Crystal; Space group; System; Method; Remark; Magnetization M [Bohr magnetons per atom]; observed
CdCl2-type NiCl2; -; 2D form, 2 monolayers; DFT (LDA); -; 0.67; -
FeO; P42/mmc; (101) slab, 9.9 Å slab; DFT (PBE); not the ground state; 1.50; -
Fe2CoNi; Cmcm; (001) slab, 8.1 Å slab; DFT (PBEsol); -; 1.98; -
A-Ce2O3; -; -; DFT (PBEsol); -; 0.40; -
CoCu2; Fm-3m; (311) slab, 8.2 Å slab; DFT (r2SCAN); -; 0.64; -
CrAu3; Pm-3m; (111) slab, 9.3 Å slab; DFT (LDA); -; 1.06; -
CrPtTe2; P-3m1; (10-10) slab, 10.9 Å slab; HSEsol; doubtful: the cells may differ in a second way, such as a distortion that only some of them made, so their differences needn't come from the stated change; 0.98; -
EuVSe4; I41/amd; -; DFT (PBEsol); -; 1.02; -
Fe2Co3Al; P4/mmm; (110) slab, 6.1 Å slab; DFT (PBE); -; 1.59; -
Co2B; I4/mcm; (101) slab, 6.5 Å slab; DFT (LDA); -; 0.67; -
MnTiO3; R3c; -; PBEsol+U; not the ground state; 1.00; -
MnCoGe; P63/mmc; (11-20) slab, 4.0 Å slab; DFT (PBEsol); -; 1.37; -
W2NbVO8; Cmm2; -; DFT (PBE); -; 0.13; -
NaFeF3; Cmcm; (110) surface, 12.1 Å film; r2SCAN+rVV10; -; 0.80; -
TiHfTaNbO8; P-1; -; HSEsol; -; 0.17; -
WN; -; slab cut parallel to the (11-20) plane, ≈7 Å thick, W → Cr substitution at the outermost W sites; vdW-DF-cx; -; 0.49; -
CoNi4Cu; Cm; -; DFT (PBEsol); -; 0.69; -
Fe2PtNi; C2/m; -; DFT (PBE); -; 1.63; -
BiCrS2Br2; Pmm2; -; rev-vdW-DF2; -; 0.50; -
MoPt; -; (100) film, about 11 Å thick ({0001} on the underlying hexagonal axes), with Co for the outermost Mo; BLYP; -; 0.40; -
RuCo5; C2/m; (100) slab, 18.3 Å slab; DFT (r2SCAN); -; 1.65; -
CdI2-type VTe2; -; 2D form, number of layers: 1; DFT (PBE); -; 0.24; -
VNbO4; Imm2; (100) slab, 3.9 Å slab; DFT (PBEsol); -; 0.33; -
CoFe; P-6m2; (11-20) slab, 6.1 Å slab; DFT (PBEsol); doubtful; 2.26; -
CoAuSe4; P21/c; (010) slab, 12.0 Å slab; DFT (r2SCAN); -; 0.18; -
tetragonal MoO2; -; -; optB88-vdW; -; 0.64; -
TiBrCl; P4/nmm; (100) slab, 9.2 Å slab; hybrid DFT (HSE06); -; 0.67; -
LiFe6Ge4; R-3m; (0001) slab, 12.7 Å slab; DFT (PBEsol); -; 0.92; -
CoPd; C2/m; (001) slab, 13.1 Å slab; DFT (r2SCAN); -; 1.18; -
AlB2-type CrB2; -; -; DFT (PBEsol); -; 0.22; -
VOBr; -; 2D form; HSEsol; -; 0.67; -
YTiO3; R3c; -; DFT (PBE); -; 0.20; YTiO3 (Pnma): saturation moment per atom 0.166 μB (single crystal)